Computed values

At the SevenNet-0+D3(BJ) (machine-learned potential) level, triclinic Li3AlAs2Mo2O14 (P-1) ([001] axis strained uniaxially by +2.4%) shows a strain energy per atom of 1.833 meV per atom and a σ (uniaxial, tension positive) of 1.845 GPa.

According to PW91, cubic BaSrHf2O6 (Fm-3m) has a calculated lowest direct bandgap of 3.585 eV.

According to r2SCAN meta-GGA, AuCu3-type ThSn3 (Pm-3m) (remark: doubtful) has a Fermi velocity averaged over the Fermi surface of 5.878 10⁵ m/s.

According to B3LYP, trigonal Al2NP (P3m1) has a calculated lowest direct bandgap of 0.779 eV.

According to GLLB-SC, monoclinic SnSSe (Cm) (+2.4% isotropic strain within the (100) plane) has a calculated band gap Eg of 1.16 eV. In the lab, SnSSe (alloy, P-3m1) shows a band gap of 1.59 eV (nanostructure, diffuse reflectance).

At the GW (G0W0@PBE) level, hexagonal Na3Cl2Br (P-6m2) (-1.5% isotropic strain within the (0001) plane) shows a calculated lowest direct bandgap of 6.443 eV.

At the DFT (PBEsol) level, monoclinic InGa2Sb2As (Cm) shows a heat of formation of -0.13 eV per atom.

According to DFT (PBE), Si (C2/m) (-0.8% biaxial strain in the (001) plane) has an atomic volume of 21.0 Å3/atom. Measurements on unstrained Si (Fd-3m) find a volume of 20.02 Å³/atom (298 K, diffraction).

At the DFT (PBE) level, tetragonal TiSiC2 (P-4m2) shows a calculated lowest direct bandgap of 0.433 eV.

According to DFT-LDA, rhombohedral ordered Ga0.8Al0.2P (R3m) has a hole effective mass (harmonic mean over directions) of 0.231 mₑ.

At the PBE+D3(BJ) level, CuGaSTe (I212121) (-2.4% biaxial strain in the (010) plane) (remark: doubtful: the gap is so narrow that the bands may be inverted) shows an electron effective mass of 0.07 mₑ.

According to DFT (PBEsol), trigonal Mn3HgSTe3 (P3m1) has a crystal density of 5.644 g/cc, an average nearest-neighbor distance of 2.589 angstrom, a cell parameter a of 4.340 angstrom, a lattice parameter c of 14.07 angstrom and an average of the 4 shortest interatomic distances from the Mn site of 2.623 angstrom.

At the DFT (PBEsol) level, Al3NP2 (C222) (-2% uniaxial strain along [100]) shows a strain energy per atom of 2.215 meV per atom and a σ (uniaxial, tension positive) of -2.073 GPa.

According to DFT (PBE), monoclinic V9Co3InGa3 (Pm) has a heat of formation of -0.13 eV per atom.

According to DFT-LDA, monoclinic nickel diphosphide (C2/c) (+1.6% isotropic strain within the (100) plane) (remark: doubtful: the gap is so narrow that the bands may be inverted) has a hole effective mass (harmonic mean over directions) of 0.176 mₑ.

According to DFT (PBEsol), tetragonal Mn2Co2N (P4/mmm) (+1% isotropic strain within the (110) plane) has a net spin moment of 1.25 μ_B/atom.

At the LAK level, Mn6TaPtN2 (P4/mmm) (on the lattice of Mn6RuPtN2) shows a net spin moment of 1.82 μ_B/atom.

According to GFN1-xTB (tight binding), hexagonal ordered Ge0.75Sn0.25 (P63mc) has an atomic volume of 26.2 Å3/atom.

According to DFT (PBEsol), L12 MnNi3 (Pm-3m) has a crystal density of 8.916 g/cc, an average nearest-neighbor distance of 2.478 angstrom, a cell parameter a of 3.504 angstrom and an average of the 12 shortest interatomic distances from the Ni site of 2.478 angstrom. In the lab, it shows a = 3.58 Å (cP4).

According to PET-OMat-S (machine-learned potential), rock-salt KBr (Fm-3m) has an atomic volume of 37.8 Å3/atom. Experimentally, it has a volume of 35.94 Å³/atom (diffraction).

According to revTPSS, VCoNiSi6 (I4mm) has a mean density of states in a window of roughly ±0.2 eV centred on EF of 0.314 states/eV per atom.

At the r2SCAN meta-GGA level, orthorhombic AsTaO2Se2 (Cmmm) shows a mean density of states in a window of roughly ±0.4 eV centred on EF of 0.106 states/eV per atom.

According to r²SCAN+D3(BJ), monoclinic Mo3ReS4Se4 (Pm) (-2.4% isotropic strain within the (001) plane) has a distance from Mo to its farthest first-shell neighbor of 2.558 angstrom and a lattice strain Δd/d0 of the (001) planes of 1.313 %.

At the r2SCAN meta-GGA level, cubic ordered W0.75Mo0.25 (Pm-3m) shows a heat of formation of 0.54 eV per atom.